Compound  Space group  System  Method  Volume per atom [Å³/atom]  measured
Mn16 O31  Amm2  -  r2SCAN+U  9.6  -
Be2 Mg1 Nb2 S6  Pm  -  r²SCAN  16.8  -
ScMnH8  P-4  no spin  r²SCAN  6.3  -
Cs1 F5 H4  I-4  -  r²SCAN  13.2  -
Ruddlesden-Popper Ba2PbO4  I4/mmm  -  r2SCANh  17.6  volume = 17.44 Å³/atom (diffraction)
H2 Hf1  Pnma  -  r²SCAN  8.5  H2 Hf1 (I4/mmm): volume = 8.77 Å³/atom (diffraction)
Ruddlesden-Popper Sr₂ZrO₄  -  -  GGA-PBE  15.8  -
F6 Rb3 Sc1  Fm-3m  -  HSE  20.3  -
Cl4 O4 Os1 Th1  F-43m  -  r2SCAN+rVV10  31.8  -
C3 Mg1 N6 Na4  Im-3m  -  r²SCAN  11.7  -
La2 Mo1 O6  I-42m  -  HSE  16.5  volume = 14.85 Å³/atom (diffraction)
Ge2 Rh3 Sn2  I2₁3  -  r²SCAN  17.4  -
Co4 Si7 Ti4  I4/mmm  -  r²SCAN  12.6  -
C5 Ni3 Sr4  C2/m  -  r²SCAN  17.7  -
Nb2AlN  P-3m1  -  r²SCAN  14.1  -
Tl2PtF6  Fm-3m  -  HSE  19.1  -
Cr1 K1 O2  R-3m  -  GGA-PBE  12.2  volume = 11.97 Å³/atom (diffraction)
O1 U1  R-3m  -  r²SCAN  14.5  O1 U1 (Fm-3m): volume = 14.89 Å³/atom (diffraction)
Cu1 P2  P2₁/c  -  r²SCAN  16.0  volume = 16.14 Å³/atom (diffraction)
LaNi3Cu2As3  Cmcm  -  r²SCAN  15.3  -
Cr1 O4 Re1  C2/m  -  GGA-PBE  10.4  volume = 10.23 Å³/atom (diffraction)
La2 O6 Ti1 V1  R-3  -  r²SCAN  12.2  -
Li2HgGeO4  I-42m  -  r2SCANh  11.6  -
Al4 Ni1 Sc2 Si2  I4/mmm  -  r²SCAN  16.4  -
B1 Si2 W5  I4/mcm  -  r²SCAN  13.5  -
SrScO(BO3)  Pnma  -  r²SCAN  12.5  -
Ba1 Ca1 Co4 O7  P1  -  r2SCAN+U  13.6  -
Co1 O5 Sr3  R3m  -  r2SCAN+U  15.3  -
Br5 In1 Yb2  I4/mcm  -  r2SCAN+rVV10  28.3  -
Co1 F1 I4 Lu1  P-42c  -  r2SCAN+U  39.3  -
Br6 Nb1 Te2  P-1  -  r2SCAN+rVV10  32.6  -
Sm2ZrS5  Pnma  -  r²SCAN  21.1  -